Calculated properties

| Crystal | Symmetry | System | Method | Atomic volume [Å³ per atom] | lab value |
|---|---|---|---|---|---|
| orthorhombic LaPtGe₂ | Immm, No. 71 | - | r2SCAN | 20.9 | - |
| monoclinic Tl₃SbTeS₂ | Cm, No. 8 | - | HSE06+D3 | 29.0 | - |
| tetragonal Ni₂B | I4/mcm, No. 140 | - | r²SCAN+rVV10 | 8.5 | volume 8.82 Å³/atom (diffraction) |
| orthorhombic LiCaFe₄P₄ | Cmmm, No. 65 | - | r2SCAN | 13.8 | - |
| tetragonal UIr₂Si₂ | I4/mmm, No. 139 | spin-restricted | r2SCAN | 16.1 | UIr2Si2 (P4/nmm): volume 16.25 Å³/atom (diffraction) |
| hexagonal MgPt₂Si | P6₃/mmc, No. 194 | - | r2SCAN | 15.9 | - |
| rhombohedral Pd₂ZrAl | R3̄m, No. 166 | spin-restricted | r2SCAN | 16.9 | - |
| tetragonal Sc₂Sb | P4/nmm, No. 129 | - | r²SCAN+rVV10 | 23.0 | volume 23.09 Å³/atom (293 K, diffraction) |